- trigonal Sc2GeSb2Te7 (#164), Br(Te) (next to 3 Sc), 1/21 substitution: r2SCAN+rVV10 (remark: doubtful) calculated largest gap near E_F 0.222 eV
- orthorhombic BaHgSe2 (#26): GW (G₀W₀@PBE) calculated largest gap near E_F 1.705 eV, calculated occupied-unoccupied gap 1.705 eV; vs measured: band gap = 1.56 eV (optical diffuse reflectance spectroscopy)
- monoclinic SrMoGeO5 (#15), Va(O)^× (site 1 of 3), 32 atoms per supercell: HSE06 hybrid DFT calculated largest gap near E_F 0.627 eV, calculated occupied-unoccupied gap 0.627 eV, net magnetic moment of the simulation cell (spin only) 10 μB, maximum spin magnetic moment on a single atom 1.761 μB
- Cd3AsI3 (Pm), neutral He interstitial, 28-atom cell: DFT (PBEsol) calculated largest gap near E_F 0.960 eV, calculated occupied-unoccupied gap 0.960 eV